AlBiBa$_2$O$_6$ (Fm$\bar{3}$m) by DFT (r2SCAN) → total magnetic moment per atom 0.00 Bohr magnetons per atom
PdBi2 (Fm-3m), (111) surface by r2SCAN+rVV10 → workfunction 4.29 eV
Al2O3: α-Al2O3 with 1 C and 2 Ga added, and 1 Al and 1 O removed, in charge state −1, structure 6e70bd by our DFT code (PBEsol) → energy relative to the starting structure 0.61 eV
BaUO$_4$ (barium uranate) (I4$_1$/a) by r2SCAN+rVV10 → volume 15.3 Å^3/atom
InLaS$_3$ (Pnma) by DFT (r2SCAN) → volume 22.2 Å^3/atom
MgLu$_2$O$_4$ (Fd$\bar{3}$m) by DFT (r2SCAN) → calculated band gap 4.19 eV
LaB$_6$ (lanthanum hexaboride) (Pm$\bar{3}$m), pH: 7 by a Pourbaix diagram (r2SCAN, with tabulated energies of ions and oxides) → energy above the Pourbaix hull at pH = 7 and E = 0 V 2.85 eV/atom, dissolved plus gaseous atom fraction on an O- and H-free basis (pH = 7, E = 0 V) 100 %, Pilling–Bedworth ratio for the O-containing solids formed at pH 7 and 0 V 0.0
SnZn$_2$S$_4$ (I$\bar{4}$) by r2SCAN+rVV10 → volume 21.9 Å^3/atom
hcp cadmium by r2SCAN+rVV10 → ρ 8.72 g cm⁻³, cohesive energy per atom 1.33 eV/atom, total density of states (TDOS) at E$_F$ 0.224 per eV per atom; vs experiment: density 8.64 g/cm³ (given as specific gravity), cohesive energy 1.16 eV per atom (hcp, 0 K)
LiPbP3O9 (P-1) by DD-r2SCANH with spin-orbit coupling → calculated band gap 7.41 eV
crystal of SnS grown at anion share 1 and a temperature of 500 °C, with sodium doping of 10^19.6 per cm³ by VASP (PBEsol) → log₁₀(p/cm⁻³) 19.82, log10 of the compensating charge density in cm⁻³ 12.66, supersaturation of the dopant -0.300 eV
Fe3Pd2CuSb3 (Pm) by DFT (r2SCAN) → total magnetic moment per atom 0.36 Bohr magnetons per atom
AlCaLi$_3$Te$_2$Se$_2$ (Pnma) by hybrid DFT (HSE06) → calculated E$_g$^dir 3.22 eV
Rh$_3$MgTe$_6$ (R$\bar{3}$) by DFT (r2SCAN) → volume 24.6 Å^3/atom
Be$_3$Li$_2$SiN$_4$ (P$\bar{3}$m1) by DFT (r2SCAN) → ρ 2.66 g cm⁻³, energy above the lowest-energy combination of other phases -19 meV per atom, cohesive energy per atom 5.02 eV/atom
Ru/Co$_2$/Re$_1$ stack by DFT-PBEsol → areal strain energy of the magnetic and capping films 1.22 J m-2
rock-salt CaO (Fm-3m) by r2SCAN+rVV10 → volume 13.7 Å^3/atom; vs experiment: volume 13.92 Å³/atom (300 K, diffraction)
PbAs2O6 (P-31m) by r2SCAN+rVV10 → ρ 6.64 g cm⁻³, energy above the lowest-energy combination of other phases -75 meV per atom, cohesive energy per atom 4.38 eV/atom; vs experiment: density 6.42 g/cm³ (288 K, specific gravity 15/15 C, crystalline salt)
AcN (actinium nitride) (P6$_3$mc) by r2SCAN+rVV10 → elastic bulk modulus 81 GPa, rigidity modulus 17 GPa, E 47 GPa
Ag11Sb (Cmcm), (010) surface by DFT (r2SCAN) → specific surface energy 0.81 J m-2
Ge: the Ge(001) surface with 3 O and 1 P added, structure 2a9f49 by our DFT code (PBEsol) → energy relative to the starting structure -0.52 eV
ScInF6 (P2/c), (001) surface, against: InP by HSE06, with the vacuum from r2SCAN → IP_HSE06 12.31 eV, electron affinity χ calculated with HSE06 4.43 eV
Pt on GaP(110) by our DFT code (PBE) → electron barrier height 1.50 eV, separation work 4.55 J m-2, index of interface behaviour S 0.042; vs experiment: Pt on GaP: Schottky barrier for electrons 1.52 eV (300 K, n-type, chemically etched surface, C-V)
praseodymium silver germanide PrAg2Ge2 (No. 139) by DFT (r2SCAN) → ΔE$_f$ -0.47 eV/atom
YH (yttrium monohydride) (P4$_2$/mmc) by r2SCAN+rVV10 → ρ 4.35 g cm⁻³, energy above the lowest-energy combination of other phases 30 meV per atom, cohesive energy per atom 3.93 eV/atom, total density of states (TDOS) at E$_F$ 0.61 per eV per atom
CaLaNi4 (F-43m), (311) surface, no spin by r2SCAN+rVV10 → specific surface energy 1.45 J m-2
WO2Cl2 (Cc) by hybrid DFT (HSE06) → calculated band gap 3.19 eV; vs experiment: band gap 2.8 eV (UV-vis diffuse reflectance)
LaTaO4 (Cmc21) by DFT (r2SCAN) → ΔE$_f$ -3.53 eV/atom
GaInTe$_5$(100) (I$\bar{4}$), against: TiO2 by band alignment in G0W0 (on r2SCAN's bands) → G0W0 valence band offset (hole barrier) from rutile TiO$_2$ -1.81 eV, minimum band offset relative to rutile TiO$_2$ (G0W0) -1.81 eV
orthorhombic germanium selenide by r2SCAN+D4 → calculated E$_g$^dir 0.15 eV; vs experiment: smallest direct gap 1.15 eV (single crystal, room-temperature absorption)
VSbO5 (C2/c) by hybrid DFT (HSE06) → calculated band gap 3.50 eV
LuMgCu4 (F-43m) by DFT (r2SCAN) → volume 14.9 Å^3/atom